Sc2TiCrC4 (No. 71) by GGA-PBE → mean atomic volume 10.8 A^3/atom
LuSF (No. 194) by GGA-PBE → mean atomic volume 19.0 A^3/atom; vs experimental value: LuSF (R-3m): volume = 18.72 Å³/atom (diffraction)
RbBePS4 (No. 82) by r²SCAN+rVV10 → mean atomic volume 23.8 A^3/atom
Sr3Mn2O7 (I4/mmm) by r²SCAN+rVV10 → mean atomic volume 11.9 A^3/atom
Li3Ni2F10 (P2) by r²SCAN+U → mean atomic volume 10.8 A^3/atom
MgFeO(AsO4) (No. 15) by PBE+U → mean atomic volume 12.3 A^3/atom
Ni4Cu2GaAl (Pmm2) by r²SCAN → mean atomic volume 11.3 A^3/atom
W3Os (Pm-3n) by r²SCAN → mean atomic volume 15.5 A^3/atom
Be5CN2 (No. 119) by GGA-PBE → mean atomic volume 6.9 A^3/atom
rhombohedral double perovskite Ba2BiSbO6 by r²SCANh → mean atomic volume 15.6 A^3/atom; vs experimental value: volume = 15.66 Å³/atom (diffraction)
Zr3N3SF (No. 166) by r²SCAN+rVV10 → mean atomic volume 13.4 A^3/atom
TiFe2Co5 (No. 123) by r²SCAN → mean atomic volume 11.7 A^3/atom
TiSnS3 (No. 12) by r²SCAN+rVV10 → mean atomic volume 22.4 A^3/atom
Na2PdP2 (No. 14) by r²SCAN+rVV10 → mean atomic volume 17.8 A^3/atom
SrIBr (No. 189) by r²SCAN+rVV10 → mean atomic volume 33.0 A^3/atom
marcasite FeS2, NSP calculation by GGA-PBE → mean atomic volume 13.6 A^3/atom; vs experimental value: FeS2 (Pnnm): volume = 13.61 Å³/atom (diffraction)